First-principles data

PET-MAD-S 1.6 (machine-learned potential) gives Sc2Ti2O7 in Fd-3m, no. 227 (pressure: 16 GPa) a cell volume per atom of 10.0 A^3/atom.
r2SCAN+D3(BJ) predicts that ordered GeS1.5Se0.5 in Cm, no. 8 has a cell volume per atom of 26.8 A^3/atom.
r2SCAN gives MnAlSbS in R3m (remark: not the ground state) a cell volume per atom of 25.8 A^3/atom.
MACE-MPA-0 (machine-learned potential) predicts that CsNaZn2P2 in P4mm has a cell volume per atom of 25.1 A^3/atom.
r2SCAN predicts that Pt2NiAl3 in Fmmm, no. 69 has a cell volume per atom of 16.5 A^3/atom.
HSE06 gives Mg2CdY3Cu3 in Amm2, no. 38 a cell volume per atom of 21.5 A^3/atom.
r2SCAN+rVV10 predicts that Be2Mg3Se2Te3 in R3m (-1% biaxial strain in the (0001) plane) has a cell volume per atom of 25.8 A^3/atom.
MACE-MPA-0+D3(BJ) (machine-learned potential) predicts that CdHgOTe in P-4, no. 81 (+0.75% biaxial strain parallel to (001)) has a cell volume per atom of 24.3 A^3/atom.
SevenNet-l3i5 (machine-learned potential) gives Co2Zn2Ni3 in R3m, no. 160 a cell volume per atom of 11.7 A^3/atom.
rigid-ion Morse (force field) gives SrMg2Ti2O7 in Cm, no. 8 (Cm-type order, 50% pairs of dissimilar atoms) a cell volume per atom of 11.7 A^3/atom.
PBEsol predicts that TaCu in Pm-3m, no. 221 has a cell volume per atom of 14.7 A^3/atom.
EAM (force field) gives ordered W0.5Mo0.5 in Cmm2, no. 35 (+1% biaxial strain parallel to (001)) a cell volume per atom of 16.0 A^3/atom.
rSCAN predicts that alpha-Li3Sb (+3.6% biaxial strain parallel to (0001)) has a cell volume per atom of 21.3 A^3/atom. In the lab, unstrained Li3Sb (P63/mmc) shows a volume of 19.88 Å³/atom (diffraction).
PET-OMat-S (machine-learned potential) predicts that Ti5Pb in Cmmm, no. 65 (-0.5% biaxial strain parallel to (001)) has a cell volume per atom of 18.4 A^3/atom.
rVV10 gives Mo2Re2S3Te5 in P3m1 a cell volume per atom of 23.2 A^3/atom.
rev-vdW-DF2 predicts that CTe2 in Cmce, no. 64 (remark: doubtful: two programs disagree under rev-vdW-DF2) has a cell volume per atom of 32.3 A^3/atom.
PET-OMat-S (machine-learned potential) predicts that Pb2BiTaO6 in Pmm2, no. 25 has a cell volume per atom of 17.6 A^3/atom.
PBEsol predicts that TiCo6Ge6 in P6/mmm (-0.75% uniaxial strain along [0001]) has a cell volume per atom of 12.4 A^3/atom.
PBEsol predicts that ZrIr6Al in P4/mmm, no. 123 (under uniaxial strain of -2% in the [001] direction) has a cell volume per atom of 14.5 A^3/atom.
r2SCAN predicts that Bi3AsS3 in P21/m, no. 11 has a cell volume per atom of 28.1 A^3/atom.
PET-OMat-S (machine-learned potential) predicts that ScRuC2 in P4/nmm has a cell volume per atom of 11.7 A^3/atom.
PET-OMAD-S (machine-learned potential) gives Pb4Mg2Se5Te in P-3m1, no. 164 a cell volume per atom of 26.6 A^3/atom.
SevenNet-0 (machine-learned potential) predicts that LaH3 in P63/mmc, no. 194 has a cell volume per atom of 12.0 A^3/atom.
r2SCAN predicts that PtPd3Ni4 in I4/mmm has a cell volume per atom of 13.0 A^3/atom.